Simulation summary

At the r²SCAN+D3(BJ) level, a 2D sheet of bismuth selenide bromide [No. 156] (layer count 2) shows a hole conductivity effective mass (directional harmonic mean) of 1.254 mₑ.
At the HISS level, a (010) slab of Ca6S5 [No. 12] (t_film = 11.9 Å) shows a VBM depth below vacuum of 3.5 eV.
According to GGA-PBEsol, a neutral As vacancy in Ga2NAs [R3m] (28-atom cell, from the pure elements) has a formation energy of 0.1 eV.
At the PET-OMAD-S (machine-learned potential) level, a neutral Ge vacancy defect (next to 1 Si and 3 Sn) in GeSiCSn [No. 6] (32-atom supercell, referenced to the pure elements) shows a formation energy of 0.0 eV.
According to r²SCAN+rVV10, a (100) slab of ScZr2Ni2 [No. 127] (t_film = 7.3 Å) has a surface energy γ of 2.0 J m-2.
At the r²SCAN level, a (11-20) slab of W2Al [No. 164] (t_film = 6.6 Å) shows an electronic DOS in a window of about ±0.2 eV centered on the Fermi energy of 0.548 states/eV per atom.
According to GGA-PBEsol, B incorporated on the C sublattice in Ti2GaC [No. 160] (sublattice concentration 1/7) has a substitutional energy of 1.5 eV.
According to r²SCAN-L, hafnium pentatelluride [No. 8] has a computed lowest direct bandgap of 0.655 eV. When HfTe5 (Cmcm) is measured, the band gap is 0.03 eV (single crystal, 185 K, ARPES).
At the SOGGA level, a neutral Y vacancy defect in BaYF5 [No. 123] (cell size N_atoms = 28) shows a computed largest Eg near the Fermi energy of 6.694 eV and a computed E_gap (HOMO-LUMO) of 0.000 eV.
At the SevenNet-0+D3(BJ) (machine-learned potential) level, a (11-20) slab of LiBa2AgP2 [No. 187] (t_film = 8.9 Å) shows a surface energy γ of 0.9 J m-2.
At the PET-OMAD-S (machine-learned potential) level, ScRhCuSi2 [I-4m2] shows a Hill shear modulus of 51.09 GPa, an aggregate Young's modulus Y (VRH) of 137.1 GPa, an elastic constant C11 of 173.4 GPa, an elastic constant C12 of 109.6 GPa, an elastic constant C13 of 130.7 GPa and an elastic constant C33 of 250.3 GPa.
According to PET-OMAD-S (machine-learned potential), Au2SnBi [No. 187] has an elastic constant C44 of 18.81 GPa, a ν (Hill average) of 0.391, a longitudinal sound speed in the polycrystalline material of 2.966 km/s, a vt (polycrystal) of 1.256 km/s and a Debye temperature ΘD from the average sound velocity of 146.8 K.